Simulation summary

| crystal | symmetry | case | theory | remark | result | measured |
|---|---|---|---|---|---|---|
| Nb4MnCrB4 | P4/m | - | HSE06 | without LO-TO splitting | highest Γ-point phonon frequency 730 cm^-1 | - |
| pyrochlore V2Lu2O7 | - | spins ferromagnetic | r2SCAN-L | - | net magnetization 0.18 μ_B/atom | V2Lu2O7 (pyrochlore, Fd-3m): saturation moment per atom 0.169 μB (4.2 K) |
| Ag2CuIn | P3m1 | - | LDA | doubtful | N(E) within ~0.2 eV of EF 0.287 states/eV per atom | - |
| YSF | P63/mmc, hexagonal | - | r²SCAN | - | formation energy -3.34 eV atom⁻¹ | - |
| SrSbO3 | C2/m, monoclinic | on the lattice of SrBiO3 | LDA | - | calculated direct band gap 1.401 eV | - |
| In7GaN5Sb3 | R3m | - | r²SCAN | - | calculated density 6.439 g/cc; average distance from each atom to its closest neighbor 2.239 angstrom; lattice parameter a 3.541 angstrom; c 93.25 angstrom; average distance from the N site to its 4 nearest neighbors 2.165 angstrom | - |
| ordered Ga0.625Al0.375Sb | R3m, rhombohedral | - | LAK | doubtful: it includes the strain energy of another functional's geometry | formation energy -0.26 eV atom⁻¹ | - |
| Cu3PSe4 | Pmn21 | - | PBEsol | - | calculated VBM–CBM gap 0.00 eV | band gap 1.35 eV (optical band gap) |
| WTa3B3 | R3m, rhombohedral | +0.75% uniaxial strain along [0001] | MS1 | - | N(E) within ~0.2 eV of EF 0.417 states/eV per atom | - |
| Nb3Au2 | I4/mmm | - | r2SCAN+SOC | - | formation energy -0.22 eV atom⁻¹ | - |
| SrPd2SnP | I4mm | -1.2% biaxial strain in the (001) plane | r²SCAN | - | N(E) within ~0.2 eV of EF 0.444 states/eV per atom; E(ε) − E(0) 2.297 meV/atom; average in-plane stress (σxx + σyy)/2 (tensile > 0) -1.347 GPa | - |
| BaYMn4P4 | P4/mmm | at 1.5 GPa | PBEsol | - | lattice parameter a 3.768 angstrom; c 11.05 angstrom; calculated density 6.034 g/cc; average distance from each atom to its closest neighbor 2.404 angstrom; shortest Ba nearest-neighbour distance 3.260 angstrom; maximum distance from Ba to its first-shell neighbors 3.768 angstrom | - |